First-principles data

HISS predicts that CuIO₆Sr (P312) (uniaxially strained by +1.5% along [11̄00], zero transverse strain) has a lowest ω_opt(Γ) (< 0 if imaginary) of 123.0 cm⁻¹.
HSE06 gives AlSeTe₃TlZn (P1) a calculated E_gap of 1.06 eV.
PET-OMat-S (machine-learned potential) gives AuHfMnTi (P4mm) a V/N of 16.4 Å3/atom.
WC gives Ag3AuAl4 (P4/mmm) an electronic density of states near the Fermi level (within about 0.2 eV) of 0.263 states/eV per atom.
PBEsol gives CuMoRh₂ (I4/mmm) an electronic density of states near the Fermi level (within about 0.2 eV) of 0.571 states/eV per atom, an average Fermi velocity of 4.836 10⁵ m/s, an arithmetic mean of the Voigt and Reuss shear moduli of 110.7 GPa, an aggregate Young's modulus Y (VRH) of 292.3 GPa, a C11 of 353.5 GPa and a C12 of 225.4 GPa.
r2SCAN+rVV10 predicts that ordered VCoSi₀.₂₅Ge₀.₇₅ (P4̄3m) has a calculated E_gap of 0.85 eV.
revPBE0 predicts that ordered Cs₀.₂K₀.₄Rb₀.₄F (C2/m) (uniaxially strained by -3% along [001], zero transverse strain) has a calculated E_gap of 8.82 eV.
MACE-MPA-0 (machine-learned potential) gives RuTi₅ (Cmmm) a lowest ω_opt(Γ) (< 0 if imaginary) of 108.8 cm⁻¹.
PET-OMat-S (machine-learned potential) predicts that Ba2MgInAl6 (C222) has a V/N of 25.3 Å3/atom.
optB88-vdW predicts that Mo₂Se₈Zr (P3̄m1) has a calculated min. direct gap of 0.342 eV.
PET-OMAD-S (machine-learned potential) predicts that Cd5SSe3Te (R3m) (at 2 GPa) has a lowest ω_opt(Γ) (< 0 if imaginary) of 17.54 cm⁻¹.
r2SCAN predicts that S₅SeSr₆ (C2/m) (remark: doubtful) has an electron effective mass m* of 0.41 m0.
PET-OMAD-S (machine-learned potential) predicts that RuAl (R-3m) has an incompressibility of 205 GPa. As measured, RuAl (Pm-3m) has a bulk modulus of 208 GPa (polycrystal, experimental column of Table 8).
GFN1-xTB (tight binding) gives S₃Zr (P2₁/m) (ε_[010] = +3%, uniaxial) (remark: doubtful: it relaxed to a cell whose proportions differ from the given one's by over 8%) a lowest ω_opt(Γ) (< 0 if imaginary) of 78.64 cm⁻¹.
r2SCAN gives ordered BeCdSe₀.₅Te₁.₅ (Fmm2) a formation energy of -0.52 eV per atom.
PET-OMat-S (machine-learned potential) predicts that AsCu₂GaSe₄ (I4̄2m) has a V/N of 23.8 Å3/atom.